r²SCAN+rVV10 run on trigonal ordered MoS1.5Se0.5 [P3m1] finished: D(E) averaged from about 0.2 eV below to about 0.2 eV above E_F = 0.375 states/eV per atom
MACE-MPA-0 (machine-learned potential) run on cubic Zr3VO8 [Pm-3m] finished: mean atomic volume = 11 Å^3/atom
DFT-PBE run on trigonal SrGaSnH [P3m1] finished: calculated direct gap E_g,dir = 0.378 eV
rev-vdW-DF2 run on tetragonal Al2SbBi [P-4m2] finished: calculated band gap E_g = 0.5 eV
DFT-PBE run on orthorhombic HfSi2O6 [C222], -1% uniaxial strain along [010] finished: E(ε) − E(0) = 0.390 meV/atom, uniaxial normal stress (compression negative) = -0.742 GPa
r²SCAN+rVV10 run on trigonal ScGa3O6 [P-3m1] (remark: doubtful) finished: harmonic average of the effective mass of holes over crystal directions = 0.793 m0
DFT-PBEsol run on monoclinic Sb2Ga2P3As [Pm] finished: ρ = 4.437 g/cm3, mean nearest-neighbor separation = 2.411 Å, lattice parameter along the a axis = 6.250 Å, lattice parameter b = 3.816 Å, unit-cell parameter c = 8.715 Å, ∠(a, c) of the conventional cell = 97.44 °
DFT-PBE run on orthorhombic ordered NiGe0.5Si0.5 [Pmn21], +1.2% uniaxial strain along [001] finished: maximum first-shell Ge–neighbour separation r_max = 2.767 Å, strain averaged over the two transverse directions = -0.358 %
DFT-PBE run on Pb2TiSnO6 [Amm2] finished: mean atomic volume = 14 Å^3/atom
PET-MAD-S 1.6 (machine-learned potential) run on cubic KGaHg2 [F-43m] finished: elastic stiffness constant C11 = 28.39 GPa, elastic stiffness constant C12 = 26.58 GPa, elastic stiffness constant C44 = -15.86 GPa
DFT-PBE run on In8P7As [Fmm2] finished: calculated band gap E_g = 0.6 eV
DFT (LDA) run on defect chalcopyrite CdAl2Te4 [I-4] finished: calculated band gap E_g = 1.6 eV
DFT-HSE06 run on trigonal ordered In0.5Al0.5N [P3m1], -3% biaxial strain in the (0001) plane finished: calculated direct gap E_g,dir = 0.924 eV; vs observed: In0.5Al0.5N (alloy, wurtzite, P63mc): optical gap = 2.56 eV (film, sputtered on sapphire, degenerate n-type 10^20-10^21 cm-3, Burstein-Moss shifted)
rSCAN run on rhombohedral MgSiN2 [R3m], -3% biaxial strain in the (0001) plane finished: calculated direct gap E_g,dir = 2.430 eV; vs observed: MgSiN2 (Pna21): smallest direct gap = 6.35 eV (film, optical transmittance)
PET-OMat-S (machine-learned potential) run on hexagonal Be2TaVC2 [P-6m2], -0.75% biaxial strain in the (10-10) plane finished: E(ε) − E(0) = 1.497 meV/atom, half-trace of the in-plane stress tensor (compression negative) = -3.742 GPa
DFT-PBEsol run on high quartz (SiO2), +1% biaxial strain in the (0001) plane finished: strain along the (0001) plane normal = -1.211 %
PBE0@PBE run on rhombohedral BiSbSeTe2 [R3m], +3.6% biaxial strain in the (0001) plane (remark: doubtful: the step to a band edge, which was taken from another method's bands, may not hold here) finished: calculated direct gap E_g,dir = 0.281 eV
DFT-PBEsol run on Ge3C [P3m1], on the lattice of Si3C finished: D(E) averaged from about 0.2 eV below to about 0.2 eV above E_F = 0.244 states/eV per atom, ⟨v_F⟩ = 6.305 10⁵ m/s
DFT-PBEsol run on trigonal MgCdZnO3 [P3m1] finished: min. optical phonon freq. at Γ (imag. as negative) = 31.46 cm^-1
DFT-PBE run on GeScSbTe4, nanosheet (remark: doubtful) finished: EA = 3.4 eV
CHGNet 0.3.0+D3(BJ) (machine-learned potential) run on rhombohedral Li2TaAsO6 [R3] finished: bulk modulus K = 85 GPa
PET-OMAD-S (machine-learned potential) run on trigonal MgCdSSe [P3m1], +1.2% uniaxial strain along [11-20] finished: E(ε) − E(0) = 0.470 meV/atom, uniaxial normal stress (compression negative) = 0.496 GPa
DFT-PBEsol run on tetragonal MnCo3 [P4/mmm], -1% biaxial strain in the (001) plane (remark: doubtful) finished: D(E) averaged from about 0.2 eV below to about 0.2 eV above E_F = 1.104 states/eV per atom
GFN1-xTB (tight binding) run on trigonal ordered MoS0.5Se1.5 [P-3m1], -0.75% biaxial strain in the (0001) plane (remark: doubtful: it relaxed to a cell whose proportions differ from the given one's by over 8%) finished: average electron effective mass = 1.10 m0
DFT-PBE run on CoAuCu2Sn4 [P3m1], -3% uniaxial strain along [11-20] finished: D(E) averaged from about 0.2 eV below to about 0.2 eV above E_F = 0.417 states/eV per atom, E(ε) − E(0) = 4.331 meV/atom, uniaxial normal stress (compression negative) = -2.223 GPa
DFT-PBEsol run on hexagonal NaMg14V [P-6m2], -0.8% biaxial strain in the (0001) plane finished: D(E) averaged from about 0.4 eV below to about 0.4 eV above E_F = 0.519 states/eV per atom, spin polarization around the Fermi energy = 11.45 %, largest atomic spin magnetic moment = 2.549 μ_B, E(ε) − E(0) = 0.845 meV/atom, half-trace of the in-plane stress tensor (compression negative) = -0.708 GPa
SevenNet-0 (machine-learned potential) run on tetragonal MnGa2Se4 [I-42m], -2.4% biaxial strain in the (001) plane finished: mean atomic volume = 25 Å^3/atom; vs observed: unstrained MnGa2Se4 (I-4): volume = 24.76 Å³/atom (diffraction)
EAM (force field) run on tetragonal TiTaW2Mo4 [P4/mmm], +2.25% biaxial strain in the (001) plane, other dimensions held finished: E(ε) − E(0) = 27.77 meV/atom, half-trace of the in-plane stress tensor (compression negative) = 11.53 GPa
DFT-PBEsol run on rhombohedral ordered Sc0.5In0.5N [R-3m], -2% biaxial strain in the (10-10) plane finished: min. optical phonon freq. at Γ (imag. as negative) = 143.3 cm^-1
PET-OMat-S (machine-learned potential) run on CoCuInAl [P4mm] finished: polycrystalline shear modulus in the Voigt-Reuss-Hill approximation = 47.95 GPa, Hill Young's modulus E_H = 126.0 GPa, elastic stiffness constant C11 = 153.6 GPa, elastic stiffness constant C12 = 102.3 GPa, elastic stiffness constant C13 = 84.88 GPa, elastic stiffness constant C33 = 164.4 GPa
DFT-PBEsol run on double perovskite Na2LiAlH6, +1% uniaxial strain along [110] (remark: without LO-TO splitting) finished: highest optical phonon frequency at Γ = 1640 cm^-1
PBE+D3(BJ) run on rhombohedral SnSSe [R3m] finished: mean atomic volume = 23 Å^3/atom